In experiments on OZn (P63mc), the electron mass is 0.24 mₑ. DFT (PBEsol) predicts that wurtzite OZn has a mean electron mass of 0.13 m_e. DFT (PBE) predicts that tetragonal Pb₃S₂Se (I4/mmm) has a mean electron mass of 0.15 m_e. DFT (PBE) gives orthorhombic As₂PbS₄ (Pnma) a mean electron mass of 0.27 m_e. PBE+D3(BJ) gives orthorhombic ordered Mo₀.₇₅W₀.₂₅S₂ (Imm2) (under biaxial strain of +1% in the (010) plane) (remark: doubtful) a mean electron mass of 0.62 m_e. DFT (LDA) gives tetragonal Mg₃STe₂ (I4̄m2) a mean electron mass of 0.20 m_e. PBEsol+D3(BJ) predicts that monoclinic ordered Ga₀.₅Al₀.₅P (Cm) (remark: doubtful) has a mean electron mass of 0.34 m_e. DFT (PBEsol) gives trigonal ordered Sn₀.₅Si₀.₅C (P3m1) a mean electron mass of 0.42 m_e. DFT (PBEsol) predicts that monoclinic O₉Pb₃Ti₂Zr (Pm) (uniaxial [010] strain of -1.5%, laterally clamped) (remark: doubtful) has a mean electron mass of 0.98 m_e.